Ta<sub>3</sub>W<sub>4</sub>N<sub>9</sub> [#162] by r2SCAN => density 13.42 g/cm³, cohesive energy 6.96 eV/atom, states at Fermi level 0.14 per eV per atom
NiHfTiO<sub>5</sub> [#62] by r2SCAN+U => net moment 0.00 μB per atom
Ti<sub>4</sub>TaWRe<sub>2</sub>Cd<sub>2</sub>(001) [#99] by r2SCAN+rVV10 => surface energy 1.10 J/m²
KYMnO<sub>4</sub> [#57] by r2SCAN => density 4.63 g/cm³, energy above competing phases 25 meV/atom, cohesive energy 5.46 eV/atom
Mn<sub>7</sub>Pd<sub>9</sub>(111) [#139] by r2SCAN => adsorption energy of whole H2S in r2SCAN -0.47 eV
Ir<sub>4</sub>GaGe<sub>3</sub> [#6] by PBEsol => net moment 0.00 μB per atom
Li<sub>2</sub>WO<sub>4</sub>·H<sub>2</sub>O [#9] by r2SCAN => shear modulus 15 GPa, Young's modulus 40 GPa
Al<sub>16</sub>P<sub>8</sub>I<sub>13</sub>Br<sub>11</sub> [#1] by r2SCAN => calculated band gap 2.82 eV
NiHg3Pb [R-3m] by r2SCAN (remark: the magnetic order is undecided) => largest atomic moment 0.08 μB, magnetisation 0.01 T, size of the spin polarisation at Fermi level 4 %, lead of parallel spins over the best other order 0.0 meV per magnetic atom
Sm2BiSb [R-3m] by r2SCAN (remark: 4f levels left out) => calculated band gap 0.00 eV
Li6Be2O5 [P-1] by r2SCAN => shear modulus 53 GPa, Young's modulus 131 GPa
Sr<sub>7</sub>PdSn<sub>8</sub>O<sub>24</sub> [#99] by r2SCANh => energy of formation -2.29 eV per atom
MgGeV<sub>2</sub>O<sub>8</sub> [#12], compare: mixture by RPBE against the same mixture relaxed again => energy in RPBE above the mixture of its competing phases 32 meV per atom
Rb6Pb6Ti4Si2O21 [P-31m] by r2SCAN => bulk modulus 40 GPa
Ta<sub>5</sub>C<sub>3</sub>N<sub>3</sub>(001) [#12] by r2SCAN => surface energy 1.93 J/m²
Sr6ZnFe2WO14 [C2] by r2SCAN+U => bulk modulus 132 GPa
CuAu3 [I-43m], (310) surface by r2SCAN => surface energy 1.07 J/m²
TmV17B36 [P6/mmm] by PBEsol => energy of formation -0.78 eV per atom
Ta<sub>3</sub>Ru<sub>8</sub>Sn<sub>5</sub> [#123] by r2SCAN => bulk modulus 231 GPa
zincblende BeSe by r2SCAN+rVV10 => energy of formation -0.94 eV per atom
CaCu<sub>3</sub>V<sub>4</sub>O<sub>12</sub> [#204] by r2SCAN => density 5.43 g/cm³, energy above competing phases 28 meV/atom, cohesive energy 5.53 eV/atom, states at Fermi level 0.30 per eV per atom
Nb<sub>6</sub>As<sub>2</sub>S<sub>7</sub> [#189] by B3LYP => density 5.45 g/cm³
MoAlSi(110) [#107] by r2SCAN => surface energy 1.88 J/m²
AgBi<sub>5</sub>Se<sub>8</sub> [#216] by r2SCAN+rVV10 => bulk modulus 51 GPa
NaGdTiO4 [Pbcm] by PET-OMat corrected by r2SCAN, by classical dynamics (remark: an upper limit) => log10 of Na's tracer diffusion coefficient (or its upper limit) at 600 K with 2% of its sites empty, in dynamics under a potential corrected by DFT -6.80 cm²/s, log ionic conductivity of Na (or its upper limit) at 600 K with 2% of its sites empty -2.27 log₁₀ of S/cm
SiO2 [C2] by r2SCAN => volume 15.4 Å³ per atom [experiment: SiO2 (P3221): volume 12.57 Å³/atom (diffraction)]
Ge<sub>2</sub>Si [#111] by r2SCAN => density 4.40 g/cm³, energy above competing phases 10 meV/atom, cohesive energy 4.13 eV/atom
CsTi<sub>3</sub>InSn<sub>4</sub> [#191] by r2SCAN+rVV10 => shear modulus 43 GPa, Young's modulus 107 GPa
Ca<sub>5</sub>Ta<sub>4</sub>O<sub>15</sub> [#150] by r2SCAN => net moment 0.00 μB per atom
Ag3F4 [R-3m], (0001) surface by r2SCAN+rVV10 => work function 6.84 eV
NdAlO<sub>3</sub> [#140], interstitial lithium atom (Li<sub>i</sub>) by the study of a defect (r2SCAN, against HSE06's band edges) => defect's formation energy in mid-gap, under the growth that favours it 1.28 eV, mid-gap cost of interstitial Li from its element 1.02 eV
ilmenite-type ZnSiO<sub>3</sub> [#148] by r2SCAN => depth of the self-trapped hole's level 1.60 eV, hole self-trapping energy 0.56 eV